Calculated properties

DFT (PBEsol) run on NaGaSe2S (Cm, no. 8) (remark: doubtful: it relaxed to a cell whose proportions differ from the given one's by over 8%) finished: volume per atom = 23.3 Å³ per atom
r2SCAN+SOC run on Ti3B2 (P4/mbm) finished: volume per atom = 11.7 Å³ per atom
r2SCAN meta-GGA run on Cs6Au4BrCl (I4/mmm) finished: volume per atom = 38.8 Å³ per atom
HSE06 hybrid DFT run on CdGa4P4Se (R3m, no. 160) finished: volume per atom = 21.8 Å³ per atom
DFT (PBEsol) run on Mg4CuAl (I422, no. 97) finished: volume per atom = 19.2 Å³ per atom
r2SCAN meta-GGA run on B20 NiSi (P213) finished: volume per atom = 11.1 Å³ per atom [observed: NiSi (Pnma): volume 12.09 Å³/atom (diffraction)]
PET-OMAD-S (machine-learned potential) run on In2PAs (P-4m2, no. 115) finished: volume per atom = 26.8 Å³ per atom
mBEEF run on Ag2CuAl3 (Cmmm, no. 65) finished: volume per atom = 15.1 Å³ per atom